{"formula": "HfPtSi2", "sg": "Pmc21", "case": "(010)-oriented surface, 6.8 Å slab", "xc": "DFT (PBE)", "vacuum work function [eV]": 3.4}
{"formula": "Sn2SeTe", "sg": "R-3m", "case": "Bi replacing Sn (Bi_Sn), 1 out of 14", "xc": "PET-OMat-S (machine-learned potential)", "ΔE_sub [eV]": 0.5}
{"formula": "Nb2S5", "sg": "Pmmn", "case": "sheet, 2 layers", "xc": "vdW-DF2", "conduction band minimum below the vacuum level [eV]": 5.8}
{"formula": "gahnite (zinc aluminate)", "experiment": "a = 8.1 Å (H1_1 (spinel type), diffraction), density = 4.57 g/cm³ (spinel, natural mineral, specific gravity)", "xc": "DFT (PBE)", "length of lattice vector a [angstrom]": 8.177, "volumetric mass density [g/cm³]": 4.454, "average nearest-neighbour interatomic distance [angstrom]": 1.939, "mean Zn–neighbor distance (4 nearest neighbors) [angstrom]": 1.975}
{"formula": "SiC", "sg": "P63/mmc", "case": "(10-10) surface, 7.4 Å film", "xc": "DFT (PBE)", "electronic density of states near the Fermi level (within about 0.2 eV) [states/eV per atom]": 0.430}
{"formula": "lanthanum yttrium oxide", "sg": "P-3m1", "case": "N replacing O (N_O) (next to 4 Y), N doping level: 16.7%", "xc": "DFT (PBEsol)", "total spin magnetic moment of the cell [μB]": 1, "highest spin magnetic moment among all atomic sites [μB]": 0.572}
{"formula": "Ti3VSi8", "sg": "C222", "case": "Hf replacing Ti (Hf_Ti) (site 2 of 2), 1 out of 6", "xc": "DFT (r2SCAN)", "remark": "doubtful: it includes the strain energy of another functional's geometry", "ΔE_sub [eV]": 0.3}
{"formula": "NbV", "sg": "Cmmm", "case": "(100)-oriented surface, 6.4 Å slab", "xc": "DFT (PBE)", "electronic density of states near the Fermi level (within about 0.2 eV) [states/eV per atom]": 1.522}
{"formula": "copper gallium sulfide", "sg": "P3m1", "case": "neutral missing Cu atom (v_Cu), 36-atom simulation cell, -4.5% equibiaxial strain parallel to (0001)", "xc": "WC", "remark": "doubtful: the average over energy may be far from the value at the Fermi level itself, and can even change the other way", "electronic density of states near the Fermi level (within about 0.4 eV) [states/eV per atom]": 0.137}
{"formula": "Bi2Nb2Te3Se5", "sg": "Pm", "xc": "hybrid DFT (HSE06)", "remark": "doubtful: the step to a band edge, which was taken from another method's bands, may not hold here", "calculated bandgap [eV]": 0.0}
{"formula": "GeBiSbTe4", "sg": "R3m", "xc": "rev-vdW-DF2", "length of lattice vector a [angstrom]": 4.325, "cell length c [angstrom]": 41.18, "volumetric mass density [g/cm³]": 6.822, "average nearest-neighbour interatomic distance [angstrom]": 3.030, "average layer spacing d_avg [angstrom]": 13.73}
{"formula": "BiSbBr6", "sg": "C2", "xc": "PBE+D3(BJ)", "enthalpy of formation [eV/atom]": -0.9}
{"formula": "HfZr3O8", "sg": "I-42m", "case": "neutral missing O atom (v_O) (next to 1 Hf and 1 Zr), 24-site supercell", "xc": "HSE06@PBE", "calculated largest E_g near the Fermi energy [eV]": 3.380, "calculated energy of the lowest unoccupied state relative to the highest occupied state [eV]": 1.800}
{"formula": "4H-ZnS", "sg": "P63mc", "case": "In substituting for Zn (site 2 of 2), 6.25% In", "xc": "RPBE", "remark": "doubtful: the moment doesn't fit the electron count, so bands are partly filled on this k-mesh", "total spin magnetic moment of the cell [μB]": 0.667, "highest spin magnetic moment among all atomic sites [μB]": 0.225}
{"formula": "ilmenite-type LiNbO3", "sg": "R-3", "experiment": "a = 5.212, c = 14.356 Å (powder, Powder X-ray Rietveld refinement); LiNbO3 (R3c): density = 4.648 g/cm³ (single crystal)", "xc": "DFT (PBE)", "length of lattice vector a [angstrom]": 5.242, "cell length c [angstrom]": 14.43, "volumetric mass density [g/cm³]": 4.291, "average nearest-neighbour interatomic distance [angstrom]": 1.947, "smallest interatomic separation [angstrom]": 1.893}
{"formula": "Ni2In3", "sg": "P-3m1", "case": "(0001)-oriented surface, 10.6 Å slab", "xc": "MACE-MPA-0 (machine-learned potential)", "surface energy γ [J m⁻²]": 0.9}
{"formula": "BaNi2P2", "sg": "I4/mmm", "case": "(101)-oriented surface, 7.5 Å slab", "xc": "DFT (PBE)", "vacuum work function [eV]": 4.0}
{"formula": "AlB2N3", "sg": "Imm2", "case": "(100)-oriented surface, 6.8 Å slab", "xc": "HSEsol", "calculated minimum direct energy gap [eV]": 3.723}
{"formula": "ferroelectric orthorhombic hafnium oxide", "case": "N replacing O (N_O) (3-fold site), N doping level: 12.5%", "xc": "DFT (PBEsol)", "remark": "doubtful", "highest spin magnetic moment among all atomic sites [μB]": 0.506}
{"formula": "hexagonal Laves phase zirconium dialuminide", "xc": "PET-OMAD-S (machine-learned potential)", "cell volume per atom [Å^3/atom]": 17}
{"formula": "Ge2TeS", "case": "2D sheet", "xc": "DFT (PBE)", "ionisation energy [eV]": 4.3}
{"formula": "W2Mo2Te5Se3", "case": "2D sheet", "xc": "vdW-DF-cx", "remark": "doubtful", "ionisation energy [eV]": 5.1}
{"formula": "rock-salt LiCl", "sg": "Fm-3m", "case": "(110) surface, 9.1 Å film", "xc": "DFT (PBE)", "conduction band minimum below the vacuum level [eV]": 1.6}
{"formula": "bct carbon", "sg": "I4/mmm", "case": "(101)-oriented surface, d_slab = 6.5 Å, hydrogen termination", "experiment": "bulk C (diamond, Fd-3m): smallest direct gap = 7.02 eV (single crystal, 295 K, reflectance)", "xc": "hybrid DFT (HSE06)", "calculated minimum direct energy gap [eV]": 4.096}
{"formula": "NbRu2Al", "sg": "Fm-3m", "case": "(110) surface, 8.7 Å film", "xc": "rev-vdW-DF2", "remark": "doubtful: it includes the strain energy of another functional's geometry", "surface energy γ [J m⁻²]": 2.8}
{"formula": "ZrSiO4", "sg": "C2", "experiment": "ZrSiO4 (I41/amd): volume = 10.97 Å³/atom (diffraction)", "xc": "rigid-ion Morse (force field)", "cell volume per atom [Å^3/atom]": 24}
{"formula": "CaZn2Sb2", "case": "slab cut parallel to the (10-11) plane, roughly 14 Å in thickness, outermost Zn sites occupied by Sn", "xc": "vdW-DF-cx", "ionisation energy [eV]": 3.6}
{"formula": "Mn2ZnAl", "sg": "P4/mmm", "case": "(110)-oriented surface, 5.7 Å slab", "xc": "DFT (PBEsol)", "electronic density of states near the Fermi level (within about 0.2 eV) [states/eV per atom]": 0.818, "DOS spin polarization near E_F [%]": -34.01, "highest spin magnetic moment among all atomic sites [μB]": 3.001}
{"formula": "magnesium metasilicate", "sg": "C2/m", "case": "(100)-oriented surface, 18.8 Å slab", "xc": "PBE+D4", "ionisation energy [eV]": 7.7}
{"formula": "palladium diselenide", "sg": "Pa-3", "case": "Au replacing Pd (Au_Pd), 1 out of 8", "xc": "DFT (PBEsol)", "length of lattice vector a [angstrom]": 6.185, "mean distance between the dopant and its 6 nearest neighbours [angstrom]": 2.680, "change in average atomic volume [%]": 1.682}
{"formula": "tungsten ditelluride", "case": "Sb replacing Te (Sb_Te) in a sheet, 12.5% Sb-doped, at an in-plane biaxial strain of +1%", "xc": "hybrid DFT (HSE06)", "calculated largest E_g near the Fermi energy [eV]": 0.650, "calculated energy of the lowest unoccupied state relative to the highest occupied state [eV]": 0.170, "total spin magnetic moment of the cell [μB]": 1, "highest spin magnetic moment among all atomic sites [μB]": 0.164}
{"formula": "Sr2CuO4", "sg": "I4/mmm", "case": "Ni replacing Cu (Ni_Cu), 1 out of 5", "xc": "DFT-LDA", "length of lattice vector a [angstrom]": 3.786, "cell length c [angstrom]": 12.07, "mean distance between the dopant and its 6 nearest neighbours [angstrom]": 1.868, "change in average atomic volume [%]": -0.411}